ReNi$_{8}$ [I4/mmm, tetragonal]; r²SCAN; density of states within about 0.2 eV of the Fermi level 1.175 states/eV per atom
GeSi4C5 [Cm]; GGA-PBEsol; lattice constant a 10.28 Å; lattice constant b 2.989 Å; lattice constant c 8.036 Å; density 3.686 g/cm³; mean distance to the nearest neighbour 1.773 Å; β of the conventional cell 116.7 °
Hf$_{2}$SnS$_{5}$Te [P1, triclinic]; SOGGA (remark: doubtful: it includes the strain energy of another functional's geometry); formation energy -1.03 eV/atom
α-Si$_{3}$N$_{4}$, biaxial ε$_{∥}$ = +3%, (11-20) plane; HSEsol; computed smallest direct gap 6.062 eV [lab value: unstrained Si3N4 (P31c): optical gap = 5.6 eV (powder, diffuse reflectance edge)]
MgLu2Zn [P4/mmm], on the lattice of MgLa2Zn; GGA-PBEsol; density of states within about 0.2 eV of the Fermi level 0.923 states/eV per atom; mean Fermi velocity 3.070 10⁵ m/s; Drude plasma energy (mean over directions) 3.805 eV; Drude plasma energy (in the basal plane) 3.819 eV; Drude plasma energy (along c) 3.778 eV; resistivity times mean free path, ρλ (mean over directions) 14.13 10⁻¹⁶ Ω m²
KBC [P63/mmc]; vdW-DF3-opt1; volume 11.4 Å³/atom
V$_{6}$RhNi [Pm-3, cubic]; DFT-LDA; volume 12.4 Å³/atom
WO$_{3}$ [Pnma, orthorhombic]; HSE12s+SOC (remark: doubtful); volume 13.3 Å³/atom [lab value: WO3 (P21/c): volume = 13.22 Å³/atom (diffraction)]
rock-salt SrO [Fm-3m], +0.5% uniaxial strain along [110]; DD-PBE0; computed band gap 5.54 eV [lab value: unstrained SrO (Fm-3m): band gap = 5.7 eV]
Zr3N2 [R-3m], -2.4% uniaxial strain along [1-100]; HSEsol; volume 13.9 Å³/atom
beta-PbF$_{2}$; GGA-PBEsol (remark: without LO-TO splitting); highest zone-center phonon 251 cm-1 [lab value: highest zone-centre phonon = 257 cm⁻¹ (300 K, Raman scattering)]
BiSbO$_{4}$ [Cm, monoclinic]; r²SCAN; computed smallest direct gap 3.687 eV
KLa$_{2}$TaS$_{4}$O$_{2}$ [P-1, triclinic]; HSE; computed band gap 2.41 eV
Mg$_{2}$SnSiN$_{4}$ [I-42m, tetragonal], -4.5% strain along the [100] axis, no transverse cell relaxation; r²SCAN+D3(BJ); energy relative to the unstrained cell 17.63 meV/atom; uniaxial stress, positive in tension -10.58 GPa
ordered Mg$_{0.75}$Hg$_{0.25}$O [Cmmm, orthorhombic]; GGA-PBEsol; volume 10.8 Å³/atom
NiCuS2 [P-4m2]; HSE; computed band gap 0.00 eV
BaAuGe [P-6m2, hexagonal]; M06-SX; computed band gap 0.00 eV
Li2CuAs [F-43m]; PET-OMat-S (machine-learned potential); shear modulus (Hill average) 36.63 GPa; Young's modulus (Hill average) 92.49 GPa; elastic constant C11 84.96 GPa; elastic constant C12 54.81 GPa; elastic constant C44 65.39 GPa; Poisson's ratio (Hill average) 0.262
Ba2Sr2AsSbCl2 [#10]; GGA-PBEsol; shear modulus (Hill average) 15.28 GPa; Young's modulus (Hill average) 38.36 GPa; Poisson's ratio (Hill average) 0.255; longitudinal speed of sound in a polycrystal 3.287 km/s; transverse speed of sound in a polycrystal 1.885 km/s
VRu$_{2}$Zn [P4/mmm, tetragonal], 8 GPa; r²SCAN; lattice constant a 2.962 Å; lattice constant c 5.875 Å; density 10.26 g/cm³; mean distance to the nearest neighbour 2.548 Å; shortest distance from Ru to its first shell of neighbours 2.538 Å; longest distance from Ru to its first shell of neighbours 3.010 Å
W$_{2}$C$_{3}$ [P6$_{3}$/mmc, hexagonal], keeping the W$_{2}$N$_{3}$ lattice; HSE06+D3(BJ); lowest optical phonon at the zone centre (negative if imaginary) -40.80 cm⁻¹
LaTi$_{2}$Ge$_{4}$ [I4/mmm, tetragonal]; SOGGA; density of states within about 0.2 eV of the Fermi level 0.452 states/eV per atom
pyrite-type PbO$_{2}$; MACE-MPA-0 (machine-learned potential); formation energy -0.95 eV/atom [lab value: PbO2 (tetragonal, P42/mnm): formation enthalpy = -0.9584 eV/atom (298 K)]
TiTaAl$_{4}$ [Amm2, orthorhombic]; GGA-PBEsol; longitudinal speed of sound in a polycrystal 6.413 km/s; transverse speed of sound in a polycrystal 3.805 km/s; elastic Debye temperature 501.5 K